Computed values

HSEsol gives GeTiO4 (space group No. 149) (+1% equibiaxial strain in (0001)) a computed band-gap energy of 5.64 eV.
WC predicts that In4NPAs2 (space group No. 6) (Pm ordering, 46% unlike pairs) has a computed band-gap energy of 0.00 eV.
HSE06@PBE predicts that wurtzite zinc sulphide (-2.4% equibiaxial strain in (11-20)) has a computed band-gap energy of 3.31 eV. As measured, unstrained ZnS (2H, P63mc) has a band gap of 3.91 eV (2 K, gap at Gamma).
HSE06@PBE predicts that β-Zr2N2S (uniaxial strain ∥ [1-100]: -1.5%) has a computed band-gap energy of 1.64 eV. Experimentally, Zr2N2S (P63/mmc) has an optical gap of 2.9 eV (film, nanostructure, 99 nm, ellipsometry).
HSE06@PBE predicts that Zn4S3Se (space group No. 156) (+1% equibiaxial strain in (0001)) has a computed band-gap energy of 2.73 eV.
mBJ gives Ba2ZrTiO6 (space group Amm2) a computed band-gap energy of 3.64 eV. When Ba2ZrTiO6 (alloy, Pm-3m) is measured, the band gap is 3.3 eV (diffuse reflectance).
revPBE gives PtNiSi2 (space group No. 31) (-0.8% equibiaxial strain in (100)) a computed band-gap energy of 0.00 eV.
PBE gives NaMoO2 (space group No. 166) a computed band-gap energy of 0.00 eV.
LDA gives LiCl (lithium chloride) (space group No. 139) a computed band-gap energy of 5.56 eV. In experiments on LiCl (NaCl structure, Fm-3m), the band gap is 9.4 eV.
PBE predicts that Si5CGe4 (space group No. 160) (+1% equibiaxial strain in (0001)) has a computed band-gap energy of 0.00 eV.
HSEsol predicts that cubic perovskite cesium lead tribromide has a computed band-gap energy of 2.37 eV.
LDA gives W3Re (space group No. 71) (uniaxial strain ∥ [001]: +3%) a computed band-gap energy of 0.00 eV. Experimentally, unstrained W3Re (A15, Pm-3n) has a band gap of 0 eV (a metal, no gap).
PBE predicts that TiCoPt2Al2 (space group No. 38) has a computed band-gap energy of 0.00 eV.
PBEsol predicts that InGa2N3 (space group No. 119) ((001) in-plane biaxial strain of +2%, no out-of-plane cell relaxation) has a computed band-gap energy of 0.51 eV.
HSE06@PBE predicts that YNbO4 (yttrium niobate) (space group No. 4) ((100) in-plane biaxial strain of -2.4%, no out-of-plane cell relaxation) has a computed band-gap energy of 4.42 eV. In the lab, unstrained YNbO4 (monoclinic fergusonite, C2/c) shows a band gap of 4.56 eV (powder, 300 K, diffuse reflectance).
r2SCAN predicts that Sr3HfTiO7 (space group No. 107) has a computed band-gap energy of 2.27 eV.
MS2 predicts that GePb4C (space group Cm) has a computed band-gap energy of 0.00 eV.
LDA gives TaWSe4 (space group No. 187) (uniaxial [11-20] strain of +2%, laterally clamped) a computed band-gap energy of 0.00 eV.
PBEsol+D3(BJ) gives a two-dimensional structure of BAs (boron arsenide) a computed band-gap energy of 0.74 eV.
TASK gives cubic lead hafnate (space group No. 221) (Pm-3m starting model) a computed band-gap energy of 3.85 eV. In the lab, PbHfO3 (perovskite, Pbam) shows a band gap of 3.4 eV (optical measurement).
PBEsol+D3(BJ) gives HgZn5S6 (space group No. 6) (fixed HgZn5Se6 cell) a computed band-gap energy of 0.81 eV.
PBE0@PBE predicts that B1 silver(I) chloride (-1.5% equibiaxial strain in (110)) has a computed band-gap energy of 3.02 eV. In experiments on unstrained AgCl (Fm-3m), the band gap is 3.25 eV (0 K, indirect).
BLYP predicts that Sn2SiGe3N8 (space group No. 8) has a computed band-gap energy of 1.18 eV.
LDA gives SiCN2H5BrCl2 (space group Pmm2) (at 0.5 GPa) a computed band-gap energy of 1.05 eV.